DFT results

Compound  Space group  Method  Theoretical E_g^dir [eV]  experiment
cubic perovskite LaScO3  Pm-3m, No. 221  r²SCAN  3.173  LaScO3 (Pnma): band gap = 6.0 eV (onset of optical conductivity)